Calculated properties

Q: What does HSE give for Bi2CN2O2 (P-3m1)?
A: The theoretical smallest direct gap is 3.354 eV.

Task: estimate the HSE result for PbGe3Te4 (R3m) (at 3 GPa).
Answer: theoretical smallest direct gap 0.676 eV and median energy of the optical transitions 2.251 eV

Task: estimate the RS-DDH result for Cu2TeBr6 (R-3).
Answer: theoretical smallest direct gap 2.215 eV

Task: estimate the GGA-PBEsol result for LiGe2P3 (#44) (remark: doubtful: the gap is so narrow that the bands may be crossed or inverted).
Answer: theoretical smallest direct gap 0.283 eV

Task: estimate the GLLB-SC result for Pb3Te2Br2 (#12) ((001) in-plane biaxial strain of +1.5%).
Answer: theoretical smallest direct gap 2.072 eV

Task: estimate the HSE result for LaGeTaO6 (#102).
Answer: theoretical smallest direct gap 4.361 eV

Q: What does DD-RSH-CAM give for gurimite (barium orthovanadate)?
A: The theoretical smallest direct gap is 7.253 eV and the median energy of the optical transitions is 11.35 eV.
As measured, Ba3V2O8 (R-3m) has a band gap of 3.8 eV (powder, diffuse reflectance).

Q: What does HSE give for Sn3P2Se6 (#147) (at the lattice parameters of Sn3As2Se6)?
A: The theoretical smallest direct gap is 1.247 eV.

Task: estimate the HSE06+D3 result for C5H8O3 (#15).
Answer: theoretical smallest direct gap 8.110 eV and hole mass (harmonic mean over directions) 2.907 m_e

Task: estimate the TASK result for Cu2CrSe4 (#121) (uniaxial strain ε = +2% along [001]).
Answer: theoretical smallest direct gap 0.558 eV

Q: What does r²SCAN give for ordered AlP0.2Sb0.8 (#160) ((0001) in-plane biaxial strain of +0.5%)?
A: The theoretical smallest direct gap is 0.631 eV.

Task: estimate the LAK result for ordered Mg0.8Zn0.2S (#160).
Answer: theoretical smallest direct gap 3.697 eV